Simulation summary

crystal & space group & system & functional & remark & result & measured \\
\hline
Na4HgSb2 & R-3m & - & GGA-PBEsol & - & harmonic average of the effective mass of holes over crystal directions 0.499 mₑ & - \\
ScCl & R-3m & - & vdW-DF-C09 & - & DOS within ~0.2 eV of E_F 1.720 states/eV per atom; mean Fermi velocity ⟨v_F⟩ 0.946 10⁵ m/s & - \\
zinc-blende GaAs & F-43m & - & GGA-PBEsol & - & mean atomic volume 22.7 Å³ per atom & volume = 22.59 Å³/atom (diffraction) \\
NbAl5 & P6_322 & - & GGA-PBE & without LO-TO splitting & maximum zone-center phonon frequency (no LO-TO splitting) 358 cm^-1 & - \\
GeSi2O6 & C222 & biaxial ε_∥ = -1.5%, (001) plane & GGA-PBEsol & - & average electron effective mass 0.66 mₑ & - \\
In2Fe2CSe & P4mm & - & GGA-PBEsol & - & a-axis lattice constant 3.571 Å; density ρ 6.910 g/cm^3; mean NN distance 2.329 Å; minimum first-shell coordination distance d_min of In 2.811 Å & - \\
HoPtBi & F-43m & - & WC & not the ground state & DOS within ~0.2 eV of E_F 6.000 states/eV per atom; mean Fermi velocity ⟨v_F⟩ 0.327 10⁵ m/s; spin polarisation in the vicinity of the Fermi level -95.98 %; max. atomic spin moment m_s 3.682 Bohr magnetons & - \\
ScZn2 & I4/mmm & - & PET-OMAD-S (machine-learned potential) & - & mean atomic volume 16.5 Å³ per atom & - \\